compound, symmetry, system, functional, remark, result, experiment
MgSn7O8, R3m, -, PBE, doubtful, c-axis lattice parameter 100.7 Å, -
Ba2ZrTiO6, P4/mmm, -, GW (G0W0 from PBE), -, computed minimum direct energy gap 3.695 eV, -
ordered Si0.375Ge0.625, Pmm2, "+1.5% biaxial strain in the (100) plane, other dimensions held", PBEsol, -, strain energy 5.736 meV atom⁻¹; direction-averaged in-plane stress σip (positive for tension) 2.755 GPa, -
SrLaFeTiO6, F-43m, "+1.5% uniaxial strain along [111], other dimensions held", PBEsol, -, DOS near EF (about ±0.2 eV) 0.398 states/eV per atom; spin polarization P close to the Fermi level -99.97 %; highest spin moment of any atom 0.936 μB; strain energy 2.409 meV atom⁻¹; tension-positive uniaxial stress 4.924 GPa, -
WMoS2Te2, P-6m2, -, r2SCAN+rVV10, -, ΔEf -0.5 eV atom⁻¹, -
MgCd2ZnO4, Pmmm, -, r²SCAN, doubtful, directionally averaged hole effective mass (harmonic mean) 0.681 m0, -
InScO3, R3c, -, WC, -, conduction-band effective mass 0.39 m0, -
Ag3Zn, Pm-3m, -, WC, without LO-TO splitting, highest phonon wavenumber at q = 0 (without LO–TO splitting) 198 1/cm, -
Ti8CN3, P2/m, -, PBEsol, -, ΔEf -1.3 eV atom⁻¹, -
NbMo3, Cmmm, -2% uniaxial strain along [010], LDA, -, DOS near EF (about ±0.2 eV) 0.524 states/eV per atom; mean carrier speed at the Fermi energy 7.026 10⁵ m/s, -
ordered Sc0.8In0.2N, R-3m, -, MACE-MPA-0 (machine-learned potential), -, C44 110.0 GPa, -
Pt3SSe3Te2, P3m1, -, PBE+D3(BJ), -, volume per atom 21 Å^3/atom, -
LiPtInGa, F-43m, -, PET-OMAD-S (machine-learned potential), -, longitudinal wave speed cL in a polycrystal 3.534 km s⁻¹; aggregate shear-wave velocity VS 1.347 km s⁻¹; Debye temperature from elastic wave velocities 181.5 K, -
Ta2NbMoP4, P3m1, "+4.5% biaxial strain in the (0001) plane, other dimensions held", r²SCAN, -, average nearest-neighbour interatomic distance 2.572 Å; distance from molybdenum to the closest atom in its first coordination shell 2.537 Å; longest Mo bond length in the first coordination shell 2.539 Å, -
K2CaV4O12, P4/mmm, -, PBE+U, -, ΔEf -2.5 eV atom⁻¹, -
rock-salt ScN, -, -, PET-MAD-S 1.6 (machine-learned potential), without LO-TO splitting, highest phonon wavenumber at q = 0 (without LO–TO splitting) 364 1/cm, "ScN (Fm-3m): highest zone-centre phonon 340.7 cm⁻¹ (film, spectroscopic ellipsometry)"